{"compound": "TaNb5C3", "space_group": "Cm", "method": "LDA", "DOS near EF (about ±0.4 eV) [states/eV per atom]": 0.484}
{"compound": "half-Heusler BiRhZr", "method": "BLYP", "enthalpy of formation [eV per atom]": -0.7}
{"compound": "MgZn3O4", "space_group": "P-43m", "method": "PET-MAD-S 1.6+D3(BJ) (machine-learned potential)", "atomic volume [A^3/atom]": 12}
{"compound": "F6SrTe", "space_group": "C2/m, No. 12", "method": "HSE06", "remark": "without LO-TO splitting", "highest Γ-point phonon frequency [cm-1]": 568}
{"compound": "MoSe3TeV", "space_group": "P3m1, No. 156", "method": "HSE06+D3(BJ)", "net magnetization [μB per atom]": 0.2}
{"compound": "LiMg2AlO4", "space_group": "I-42m", "method": "HSE06", "calculated smallest direct gap [eV]": 6.122}
{"compound": "ZrSe2Br2", "space_group": "C2/m", "system": "-2.4% biaxial strain in the (001) plane", "method": "rVV10", "atomic volume [A^3/atom]": 27}
{"compound": "AsPt2", "space_group": "Immm, No. 71", "system": "at the lattice parameters of Ni2As", "method": "HSEsol", "DOS near EF (about ±0.2 eV) [states/eV per atom]": 0.277, "average band velocity magnitude at EF [10⁵ m/s]": 9.598}
{"compound": "PbZn4SeTe4", "space_group": "R3m", "method": "AM05", "remark": "doubtful: it includes the strain energy of another functional's geometry", "enthalpy of formation [eV per atom]": -0.4}
{"compound": "α-BMo", "method": "LDA", "atomic volume [A^3/atom]": 10, "experiment": "volume = 10.23 Å³/atom (diffraction)"}
{"compound": "Cd4HgSeTe4", "space_group": "I-4", "system": "-1.2% uniaxial strain along [110]", "method": "PBEsol", "calculated smallest direct gap [eV]": 0.265}
{"compound": "Sr2Al3", "space_group": "Fdd2", "method": "optB86b-vdW", "DOS near EF (about ±0.2 eV) [states/eV per atom]": 0.594}
{"compound": "O2SSc2", "space_group": "P-3m1, No. 164", "system": "uniaxially strained by -3% along [0001]", "method": "PBEsol", "remark": "without LO-TO splitting", "highest Γ-point phonon frequency [cm-1]": 517}
{"compound": "I4MnRb2", "space_group": "I4/mmm, No. 139", "method": "LDA", "atomic volume [A^3/atom]": 39}
{"compound": "Ni2O4Si spinel", "method": "TASK", "net magnetization [μB per atom]": 0.6}
{"compound": "Al2GeMgN4", "space_group": "I-42m, No. 121", "method": "G0W0+BSE", "n_BSE(589 nm)": 2.158}